First-principles data

Crystal	Symmetry	System	Theory	Remark	Result	experiment
Cs3RbRhO4 (cesium rubidium rhodium oxide)	Cm	+3.6% [010]/[100] shear strain	M08-HX	-	calculated band gap 5.08 eV	-
BaSr2Zn3O6 (barium strontium zinc oxide)	C2	-	rigid-ion Morse (force field)	-	volume 15.9 Å³/atom	-
C6NH6Br3	P21/m	-3% (001) biaxial strain, out-of-plane dimension fixed	rev-vdW-DF2	doubtful	mean electron mass 1.88 m_e	-
Mn3Si (trimanganese silicide)	Pm-3n	at a pressure of 8 GPa	HSE06	doubtful: the cell isn't fully relaxed	density of states within about 0.2 eV of the Fermi level 0.482 states/eV per atom; spin polarisation near the Fermi level -20.82 %; largest spin moment on one atom 3.393 μB	Mn3Si (Fm-3m) at ambient pressure: ordered moment 0.19 μB (single crystal, for Mn, single-crystal neutron diffraction)
Al2Te3 (dialuminum tritelluride)	I41md	-	vdW-DF2	-	volume 38.8 Å³/atom	-
ε-titanium(II) oxide	-	-	PBEsol+DMFT	-	largest lasting moment of a d shell in the paramagnet 0.083 μB; largest instantaneous moment of a d shell 1.474 μB; mass enhancement of the quasiparticles 1.220	-
SrP (strontium phosphide)	C2/m	-	LDA	doubtful: the average over energy may be far from the value at the Fermi level itself, and can even change the other way	density of states within about 0.2 eV of the Fermi level 0.507 states/eV per atom	-
Cu-Sn compound CuSn4	P3121	-	PET-OMat-S (machine-learned potential)	-	shear modulus (Hill average) 12.39 GPa; Young's modulus (Hill average) 34.09 GPa; elastic constant C11 62.41 GPa; elastic constant C12 39.55 GPa; elastic constant C13 35.35 GPa; elastic constant C33 66.85 GPa	-
Bi3Sb2Se	Immm	-	optB88-vdW	-	bulk modulus 49 GPa	-
Ti3NbAl2N2 (titanium niobium aluminum nitride)	P3m1	-	MS1	-	energy of formation -1.10 eV/atom	-
CaCrBr6 (calcium chromium bromide)	R-3	-	r²SCAN+rVV10	-	energy of formation -1.50 eV/atom	-
Mg3Hg4Se2Te5	R3m	at a pressure of 6 GPa	HSE06	-	calculated band gap 0.79 eV	-
Mg4MnSTe4	I-4	-	mBEEF	-	largest spin moment on one atom 4.431 μB	-
Li2BaCrO4 (lithium barium chromium oxide)	I-42m	↑↑↓↓ spin order	MN15-L	-	calculated band gap 1.16 eV	-
Sn3HgSTe3	R3m	-	PBEsol	-	volume 27.9 Å³/atom	-
MgZn3Hg2S2Se4	Cm	-	HSE06	-	calculated smallest direct gap 1.499 eV	-
Ta2Se (tantalum selenide)	P4/nmm	-	HSE06+D3(BJ)	-	calculated band gap 0.00 eV	band gap 0 eV (a metal, no gap)
SrSnO3 (strontium tin oxide)	Imma	-	mTASK	-	mean electron mass 0.33 m_e	-
MgNa2SnTe4	I-4	-	PET-OMat-S (machine-learned potential)	doubtful: it relaxed to a cell whose proportions differ from the given one's by over 8%	shear modulus (Hill average) 6.08 GPa; Young's modulus (Hill average) 16.55 GPa; elastic constant C11 30.95 GPa; elastic constant C12 18.22 GPa; elastic constant C13 17.25 GPa; elastic constant C33 19.06 GPa	-
Mg3Y3RhAgCu	P-6	-	PBEsol	doubtful	density of states within about 0.2 eV of the Fermi level 0.820 states/eV per atom	-
Hf-V-Ni compound Hf3VNi4	P4/mmm	-	LDA	doubtful	energy of formation -0.30 eV/atom	-
Mn3Ir	Pm-3m	-	rSCAN	-	density of states within about 0.2 eV of the Fermi level 0.989 states/eV per atom; mean Fermi velocity 2.935 10⁵ m/s; spin polarisation near the Fermi level -29.63 %; largest spin moment on one atom 3.792 μB	ordered moment 2.6 μB (L12 (AuCu3 type), for Mn)
Mn-Fe-Pt-Ni compound MnFePtNi5	Amm2	uniaxial [100] strain of +3%	SCAN+rVV10	-	net moment 1.36 μB/atom	-
BaAu2HfSe4 (barium gold hafnium selenide)	I222	-	PBEsol	-	density 7.776 g/cm³; mean distance to the nearest neighbour 2.581 Å; lattice constant a 6.317 Å; lattice constant b 8.128 Å; lattice constant c 8.531 Å; mean distance from the Au site to its 5 nearest neighbours 2.780 Å	-
ZrTa3Si3Ge	Pm	-	vdW-DF-cx	-	density of states within about 0.2 eV of the Fermi level 0.543 states/eV per atom	-
Hg3S2Te	P63mc	-	Stillinger-Weber (force field)	-	volume 27.6 Å³/atom	-
Co2Ni2GeSi	P4mm	on the lattice of Pt2Ni2GeSi	PBEsol	-	calculated band gap 0.00 eV	-
ordered In0.6Ga0.4As0.6Sb0.4	I-4m2	uniaxial [100] strain of -1.6%	PBEsol	-	calculated band gap 0.00 eV	-
Sc6CuAuAl4	I4/mmm	-	PBEsol	-	elastic constant C33 103.3 GPa; elastic constant C44 74.67 GPa; Poisson's ratio (Hill average) 0.298; longitudinal speed of sound in a polycrystal 5.496 km/s; transverse speed of sound in a polycrystal 2.950 km/s; elastic Debye temperature 370.7 K	-
Hg2Cd4S3Se3	P3m1	-	MACE-MPA-0 (machine-learned potential)	-	volume 28.5 Å³/atom	-
BaGa2GeO6	R-3	R-3 order with 67% unlike pairs	r2SCAN	-	volume 13.9 Å³/atom	-
C6H8Al2O4	P-1	+2% uniaxial strain along [001]	rVV10	-	calculated smallest direct gap 3.374 eV	-